Computed values

Within r²SCAN+rVV10, ordered Sr₀.₇₅Ca₀.₂₅O in Cmmm, orthorhombic is found to have a mean atomic volume of 16.2 Å^3/atom.
SrBeNCl in Cmce, orthorhombic was studied in r²SCAN, where its mean atomic volume equals 16.3 Å^3/atom.
cubic perovskite PbMnO₃ was studied in r²SCAN, where its mean atomic volume equals 11.2 Å^3/atom.
Within r²SCAN+rVV10, rhombohedral CaUO₄ is found to have a mean atomic volume of 12.6 Å^3/atom.
the cesium yttrium tin sulfide CsYSn₂S₆ in Cmcm, orthorhombic was studied in GGA-PBE, where its mean atomic volume equals 33.0 Å^3/atom.
the Th-Pt-Bi compound Th₃Pt₃Bi₄ in R3m, rhombohedral was studied in r²SCAN, where its mean atomic volume equals 30.9 Å^3/atom.
Li3Ti3O7 in R3 was studied in r²SCAN, where its mean atomic volume equals 9.5 Å^3/atom.
SrCeN2 in Pmmm was studied in r²SCAN, where its mean atomic volume equals 17.4 Å^3/atom. When SrCeN2 (R-3m) is measured, the volume is 17.00 Å³/atom (diffraction).